DFT results

Crystal	Space group	System	observed	Method	Result
GeSiC2	P-4m2	-	-	PET-MAD-S 1.6+D3(BJ) (machine-learned potential)	volume per atom 11.0 Å³/atom
B2 ScAg	Pm-3m	-	volume = 19.86 Å³/atom (diffraction)	DFT (PBE)	volume per atom 20.3 Å³/atom
wurtzite MgS	P63mc	-	-	PET-OMAD-S (machine-learned potential)	elastic stiffness coefficient c44 16.11 GPa; ν_VRH 0.373; longitudinal sound velocity vl (polycrystalline) 6.058 km/s; S-wave velocity of the polycrystalline material 2.724 km/s; Debye characteristic temperature from elastic data 323.9 K
Ca2PI	R-3m	at 8 GPa	Ca2PI (R-3m) at ambient pressure: volume = 29.75 Å³/atom (diffraction)	DFT (PBEsol)	volume per atom 24.4 Å³/atom